Simulation summary

Within r²SCAN+D3(BJ)-ATM, barium zinc oxysulfide in Cmcm, #63 (-1% uniaxial strain along [100]) is found to have a volume of 19 Å³/atom. Experiment gives unstrained BaZnOS (Cmcm) a volume of 19.47 Å³/atom (240 K, diffraction).
corundum-type indium oxide in R-3c, #167 (-1.5% biaxial strain in the (0001) plane) was studied in CHGNet 0.3.0 (machine-learned potential), where its volume equals 13 Å³/atom. In experiments on unstrained In2O3 (R-3c), the volume is 12.61 Å³/atom (diffraction).